DFT results

GGA-PBE gives V4CP2 (P-62m) a lattice constant a of 9.562 Å, a lattice constant c of 3.166 Å, a density of 5.519 g/cm³ and a mean distance to the nearest neighbour of 2.137 Å. In experiments on V4CP2 (P-62m), a = 9.567, c = 3.166 Å (X-ray diffraction). GGA-PBE gives W2CuAl5 (P4/mmm, #123) (+0.8% [100] uniaxial strain) a volume of 14.9 Å³ per atom. GGA-PBE predicts that wurtzite Si0.5Ge0.5 (P63mc, #186) has a computed band gap of 0.38 eV. Experimentally, Si0.5Ge0.5 (alloy, amorphous) has an optical gap of 1.43 eV (film, hydrogenated a-Si,Ge:H, about 50 at.% Ge, magnetron sputtered, Tauc plot). GGA-PBE gives NiAgIr2 (P4mm, #99) a density of 15.87 g/cm³, a mean distance to the nearest neighbour of 2.643 Å, a lattice constant a of 2.746 Å, a lattice constant c of 7.643 Å and a mean distance from the Ir site to its 12 nearest neighbours of 2.722 Å. r2SCAN meta-GGA predicts that MgAl3 (Cmmm, #65) has a volume of 17.3 Å³ per atom. GGA-PBEsol predicts that MgGa2GeN4 (Pmm2, #25) (remark: without LO-TO splitting) has a top optical phonon of 755 cm⁻¹. LDA+U gives CdMnTi2O6 (R3, #146) (remark: doubtful) a hole mass (harmonic mean over directions) of 4.535 m_e. GGA-PBEsol gives TaSbO5 (I4mm) a lowest optical phonon at the zone centre (negative if imaginary) of -149.7 cm⁻¹ and a mean electronic relative permittivity of 3.559.